First-principles data

Task: estimate the HSE06+D3 result for tetragonal Cd2 Ge1 S4 [I-42m, #121].
Answer: volume 24 Å³ per atom

Task: estimate the r²SCAN result for trigonal K1 N16 Ta4 W8 [P-3m1, #164].
Answer: volume 13 Å³ per atom

Q: What does r²SCAN give for orthorhombic Ge1 O4 Ti1 [Cmcm, #63]?
A: The heat of formation is -2.4 eV per atom.

As measured, MoSeS (Janus 1H monolayer, P3m1) has an optical gap of 1.75 eV (monolayer, 77 K, photoluminescence).
Q: What does HSE give for hexagonal molybdenum sulfoselenide [P-6m2, #187]?
A: The theoretical band gap is 1.0 eV.

Q: What does r²SCAN give for cubic C1 Ga2 Mn3 [P4132, #213]?
A: The volume is 12 Å³ per atom.

Q: What does r²SCAN give for the (1-14) surface plane of triclinic C11 Sc9 Ta2 Ti2 [P-1, #2]?
A: The surface formation energy is 1.4 J m-2.

Task: estimate the r²SCAN result for orthorhombic Au3 Er1 [Pmmn, #59].
Answer: shear elastic modulus 33 GPa and Young's modulus of elasticity 91 GPa

Task: estimate the r²SCAN+rVV10 result for the (211) surface plane of cubic diarsenic trisulfide [Fd-3m, #227].
Answer: surface formation energy 0.1 J m-2

Task: estimate the r²SCAN result for cubic Ca4 Pt3 [I-43d, #220].
Answer: volume 24 Å³ per atom

Q: What does r²SCAN give for the (100) surface of Pr3Ru4Ge13 [Pm-3n]?
A: The surface formation energy is 1.1 J m-2.

Q: What does r²SCAN give for orthorhombic B1 Nb1 W2 [Cmcm, #63]?
A: The shear elastic modulus is 178 GPa and the Young's modulus of elasticity is 446 GPa.

Task: estimate the r²SCAN result for rhombohedral F36 K1 Na11 Rh6 [R3, #146].
Answer: volume 13 Å³ per atom